Computed values

- Nb₂CN [R3̄m, No. 166]: PBEsol E_f -1.0 eV per atom
- Hg8SeSTe6 [Amm2]: PET-OMat-S (machine-learned potential) E_f -0.2 eV per atom
- Si₂Se₃S [C2, No. 5]: PBEsol E_f -0.5 eV per atom
- antifluorite Li2S [Fm-3m]: r2SCAN E_f -1.5 eV per atom; vs experiment: formation enthalpy -446 kJ/mol (298 K)
- Si4SnGe3 [Pm]: PBEsol E_f 0.1 eV per atom
- H2Cd2O2BrCl [P3m1]: PBEsol E_f -1.1 eV per atom
- AlInGa6Sb8 [F-43m]: PBE E_f -0.2 eV per atom
- tetragonal CrB [I41/amd]: r2SCAN+rVV10 (remark: doubtful: it includes the strain energy of another functional's geometry) E_f -0.4 eV per atom; vs experiment: CrB (Cmcm): formation enthalpy -75.3 kJ/mol (298.15 K)
- rhombohedral indium(II) selenide, 2D slab, number of layers: 1: r2SCAN+D3(BJ) (remark: doubtful: it includes the strain energy of another functional's geometry) E_f -0.6 eV per atom
- MoSi2-type AlAu2 [I4/mmm]: PBEsol E_f -0.4 eV per atom; vs experiment: AlAu2 (γ): formation enthalpy -104.7 kJ/mol
- SnPt₂S₂TeSe₃, 2D slab: LDA E_f -0.4 eV per atom
- Ga₂TeSe [R3m, No. 160], 2D slab, number of layers: 1: PBE+D3(BJ) E_f -0.4 eV per atom
- Li3LaBi2 [P-3m1]: PBEsol E_f -0.8 eV per atom
- AgAl [R3̄m, No. 166]: PET-MAD-S 1.6 (machine-learned potential) E_f 0.0 eV per atom
- LaCoSi [P4/nmm, No. 129]: SevenNet-0 (machine-learned potential) E_f -0.7 eV per atom
- Ga5Al3N3As5 [P3m1]: PBE (remark: doubtful: it includes the strain energy of another functional's geometry) E_f -0.3 eV per atom
- CoSn2 [I4/mcm]: LDA (remark: doubtful: it includes the strain energy of another functional's geometry) E_f -0.2 eV per atom
- BeNi [Pm-3m]: r2SCAN E_f -0.5 eV per atom
- Au₄O₃S₃ [C2, No. 5]: PBEsol (remark: doubtful: it includes the strain energy of another functional's geometry) E_f 0.1 eV per atom
- CoCrS₂Br₂ [Pmm2, No. 25], 2D slab, number of layers: 1: rVV10 E_f -0.7 eV per atom
- Ta₁₂SnGeSi₂ [Fm3̄, No. 202]: PBEsol E_f -0.2 eV per atom
- TlInGeCl₃I₃ [R3m, No. 160]: PBE E_f -0.7 eV per atom
- beta-quartz silicon(IV) oxide: PBE+D3 (remark: doubtful: it includes the strain energy of another functional's geometry) E_f -2.8 eV per atom; vs experiment: SiO2 (α-quartz): formation enthalpy -910.7 kJ/mol (298 K, assessed for consistency with phase equilibria)
- K4HfCS6 [Imm2]: optB86b-vdW (remark: doubtful: it includes the strain energy of another functional's geometry) E_f -1.1 eV per atom
- NbW₃SeS₃Te₄ [Pm, No. 6]: optB88-vdW E_f -0.5 eV per atom
- Sc₂AlInN₄ [Cm, No. 8]: PET-OMat-S (machine-learned potential) E_f -1.1 eV per atom
- Ni₂CuAl₃ [Cmmm, No. 65]: PBE (remark: doubtful: it includes the strain energy of another functional's geometry) E_f -0.5 eV per atom
- Heusler TiRu2Al [Fm-3m]: PBE (remark: doubtful: it includes the strain energy of another functional's geometry) E_f -0.7 eV per atom
- Mg₇CdZn₂S₆Se₄ [P1, No. 1]: PET-OMat-S (machine-learned potential) E_f -1.1 eV per atom
- CsCl-type ScAg: PET-OMat-S (machine-learned potential) E_f -0.3 eV per atom; vs experiment: formation enthalpy -52.5 kJ/mol
- BN [Fmm2], sheet, 1 layer: PET-OMat-S (machine-learned potential) (remark: doubtful: it includes the strain energy of another functional's geometry) E_f -1.3 eV per atom
- Bi₂Sb₂Se₃TeS₂ [Cm, No. 8]: PBE+D3(BJ) E_f -0.3 eV per atom